| crystal | space group | case | experimental value | method | result |
|---|---|---|---|---|---|
| ordered Ge0.5Si0.5O2 | Cmmm, No. 65 | under -1.5% of biaxial strain in the (001) plane ({001} on the underlying tetragonal axes) | - | DFT (PBEsol) | calculated largest gap near E_F 3.261 eV; calculated electronic gap between occupied and empty levels 3.261 eV |
| Ti3Se4Te2 | P-3m1 | Sb substituting for Te, 1 in 8 | - | PBE+D3(BJ) | a 3.525 angstrom; cell length c 18.24 angstrom; avg. dopant–NN distance (3 neighbors) 2.808 angstrom; per-atom volume change ΔV/V_0 -0.722 % |
| WZ InP (11-20) surface | - | 6.3 Å film | InP (P63mc): band gap = 1.42 eV (nanostructure, 300 K, photoluminescence) | DFT (PBE) | calculated VBM–CBM gap 1.31 eV |
| C1b MnPtSb (110) surface | - | 6.6 Å film | - | r2SCAN meta-GGA | work function Φ 4.64 eV |
| Ti4Si3Ge | P2/m | - | - | DFT (PBEsol) | near-Fermi-level density of states (DOS, window half-width ≈ 0.4 eV) 0.584 states/eV per atom |
| Mg2GeSiN4 | P21, No. 4 | - | - | r2SCAN meta-GGA | one-third of the trace of the high-frequency dielectric tensor 4.352; static refractive index n(0) averaged over directions 2.086 |
| ordered HgSe0.5Te0.5 (11-20) surface | R3m, No. 160 | 11.2 Å film | - | DFT (PBEsol) | γ_surf 0.17 J m⁻² |
| ordered Hg0.5Zn0.5S (11-20) surface | R3m, No. 160 | 7.9 Å film | - | MACE-MPA-0 (machine-learned potential) | γ_surf 0.21 J m⁻² |